DFT results

Calculations on a 2D sheet of 2H-molybdenum ditelluride [P6_3/mmc] (1-layer) with rev-vdW-DF2 yield a calculated direct gap E_g,dir of 1.098 eV. Measurements on bulk MoTe2 (P63/mmc) find a smallest direct gap of 1.06 eV (spectroscopic ellipsometry). With HSEsol, we obtain for a (110) slab of chalcopyrite silver indium selenide (13.1 Å thick film) a calculated direct gap E_g,dir of 1.615 eV. Experimentally, bulk AgInSe2 (I-42d) has a band gap of 1.2 eV. Calculations on LaSiGeTaO8 [I-4m2] with r2SCAN meta-GGA yield a calculated direct gap E_g,dir of 3.804 eV. With PBE0@PBE, we obtain for a 2D sheet of boron nitride [Fmm2] (3 monolayers) a calculated direct gap E_g,dir of 6.291 eV. Experiment gives BN (hexagonal (layered), P63/mmc) a smallest direct gap of 6.42 eV (film, 300 K, photocurrent excitation spectroscopy).